Simulation summary

1. Zn<sub>5</sub>PdSr<sub>2</sub> (P2<sub>1</sub>/m), Ni on the Zn site (3-fold site), 1 in 20: PBEsol unit cell dimension a 4.446 Å, lattice parameter b 9.064 Å, unit-cell edge length c 8.348 Å, average nearest-neighbor distance at the 3-coordinate dopant site 2.517 Å, change in cell volume per atom -1.215 %
2. Cu<sub>3</sub>BaO<sub>4</sub> (Cmmm), vanadium on the Cu site (site 1 of 2), 1 in 12: PBEsol unit cell dimension a 5.505 Å, lattice parameter b 10.91 Å, unit-cell edge length c 3.952 Å, average nearest-neighbor distance at the 4-coordinate dopant site 1.842 Å, change in cell volume per atom 0.867 %
3. barium titanium selenide (BaTiSe<sub>3</sub>) (P3m1): PBEsol unit cell dimension a 4.523 Å, unit-cell edge length c 7.402 Å, D<sub>calc</sub> 5.345 g/cc, average nearest-neighbor distance 2.696 Å, minimum interatomic distance 2.405 Å
4. A15 SnMo<sub>3</sub> (Pm-3n), Ta on the Mo site, 1 in 24: r²SCAN unit cell dimension a 5.100 Å, average nearest-neighbor distance at the 14-coordinate dopant site 2.970 Å, change in cell volume per atom 0.416 %
5. Mn<sub>3</sub>GeC (I4/mcm): PBEsol (remark: doubtful) unit cell dimension a 5.188 Å, unit-cell edge length c 7.898 Å; vs experiment: a = 5.38, c = 8.068 Å (diffraction)
6. InCoRhTi (I-4m2), Ni on the Co site, 1 in 8: PBEsol unit cell dimension a 4.349 Å, unit-cell edge length c 6.137 Å, average nearest-neighbor distance at the 8-coordinate dopant site 2.663 Å, change in cell volume per atom 0.071 %
7. Ni<sub>3</sub>Co<sub>5</sub>Ir<sub>2</sub> (Cm): r²SCAN unit cell dimension a 15.43 Å, lattice parameter b 2.584 Å, unit-cell edge length c 5.985 Å
8. TiSi<sub>4</sub>C<sub>5</sub> (Cm), P on the C site (site 3 of 5), 6.67% P: r²SCAN unit cell dimension a 10.56 Å, lattice parameter b 3.155 Å, unit-cell edge length c 7.814 Å, average nearest-neighbor distance at the 4-coordinate dopant site 2.200 Å, change in cell volume per atom 3.853 %